Benchmark for LiMnInF6 (P321)

Lattice constant c: calculated: PBE+U 4.846 Å | expt.: 4.78 Å
Lattice constant a: calculated: PBE+U 9.172 Å | expt.: 8.847 Å